r2SCAN+D4 gives ZnCd$_3$Se$_4$ [I$\bar{4}$2m, tetragonal] a bulk modulus of 28 GPa.

GGA-PBE predicts that a Mg$_2$ZnO$_3$(010) slab [Immm, orthorhombic] (thickness t = 8.5 Å) has an electron affinity of 2.66 eV.

PET-OMAD-S (machine-learned potential) predicts that mercury incorporated on the gallium sublattice (HgGa) in GaAlP$_2$ [P$\bar{4}$m2, tetragonal] (1 in every 8 substituted) has a substitution energy of 1.58 eV.

GGA-PBE predicts that CuZr2 [C2/m] (remark: doubtful: it includes the strain energy of another functional's geometry) has a formation energy of -0.08 eV per atom. Experiment gives CuZr2 (I4/mmm) a formation enthalpy of -33 kJ/mol, or -0.114 eV per atom (by calorimetry).

GGA-PBE gives a neutral O interstitial in rhombohedral Sb [R-3m] (32-atom cell, from the pure elements) (remark: doubtful: it includes the strain energy of another functional's geometry) a formation energy of -0.19 eV.

GGA-PBE gives PtGe2 [Pnnm] a volume of 18.2 Å³ per atom. When it is measured, the volume is 17.39 Å³/atom (diffraction).

rev-vdW-DF2 predicts that a neutral selenium vacancy defect (VSe) in SnWS$_2$TeSe [P3m1, trigonal] (24-atom simulation cell, with respect to the elemental phases) (remark: doubtful: it includes the strain energy of another functional's geometry) has a formation energy of 0.15 eV.

DFT-LDA gives Mg$_3$Sn [P6$_3$/mmc, hexagonal] a density of states within about 0.2 eV of the Fermi level of 0.461 states/eV per atom.

GGA-PBE predicts that silicon incorporated on the arsenic sublattice (SiAs) (site 4 of 4) in In$_2$Al$_3$As$_4$Sb [Cm, monoclinic] (1 in every 12 substituted) has a lattice constant a of 7.278 Å, a lattice constant b of 4.227 Å, a lattice constant c of 17.70 Å, a mean distance from the doped site to its 4 nearest neighbours of 2.470 Å and a change in volume per atom of -0.687 %.

DFT-LDA predicts that a neutral niobium vacancy defect (VNb) in a sheet of niobium disulfide (supercell size: 36 atoms) (remark: doubtful) has a density of states within about 0.4 eV of the Fermi level of 0.649 states/eV per atom.

GGA-PBEsol gives a 2D slab of HfSSe [C2/m, monoclinic] (1L nanosheet) an ionization energy of 5.80 eV.

GGA-PBEsol predicts that the (11-20) surface of wurtzite GaP [P63mc] (3.8 Å film) has a surface energy of 0.66 J/m². Measurements on GaP (zinc-blende, F-43m) find a surface energy of 1.9 J/m² ((110) face).

r²SCAN gives vanadium incorporated on the zirconium sublattice (next to 5 C and 1 N) in TiZrCN [P4mm, tetragonal] (12.5% V-doped) a density of states within about 0.4 eV of the Fermi level of 0.284 states/eV per atom.

PBE+D3(BJ) predicts that a neutral Ge vacancy (site 4 of 6) in Ge3C [P3m1] (32-atom cell) (remark: doubtful) has a density of states within about 0.4 eV of the Fermi level of 0.176 states/eV per atom.

PBE+D3 predicts that a (11$\bar{2}$0)-oriented film of InGaNAs (roughly 8 angstroms thick, using the ordered phase's crystallographic axes, outermost arsenic atoms replaced by phosphorus) has a theoretical smallest direct gap of 0.618 eV.

rev-vdW-DF2 predicts that Nb substituting for W in WTiSe4 [P-6m2] (1 in 4) has a lattice constant a of 3.406 Å, a lattice constant c of 12.83 Å, a mean distance from the doped site to its 6 nearest neighbours of 2.595 Å and a change in volume per atom of 0.840 %.